Calculated properties

PET-OMat-S (machine-learned potential) predicts that cubic EuTe (space group Fm-3m, #225) (+1% uniaxial strain along [111]) has a volume of 35.3 Å³/atom. In the lab, unstrained EuTe (Fm-3m) shows a volume of 35.68 Å³/atom (diffraction).
PET-OMat-S (machine-learned potential) gives orthorhombic CsBaBr3 (space group Pnma, #62) a shear modulus (Hill average) of 4.99 GPa, a Young's modulus (Hill average) of 13.31 GPa, a Poisson's ratio (Hill average) of 0.333, a longitudinal speed of sound in a polycrystal of 2.364 km/s, a transverse speed of sound in a polycrystal of 1.182 km/s and an elastic Debye temperature of 109.1 K.
r2SCAN predicts that orthorhombic GaAlAsSb (space group Pmm2, #25) has a volume of 25.9 Å³/atom.
PBEsol predicts that monoclinic HfZrTi2O8 (space group Cm, #8) (+1.12% shear strain between [010] and [100]) (remark: doubtful) has a mean electron effective mass of 2.26 m_e.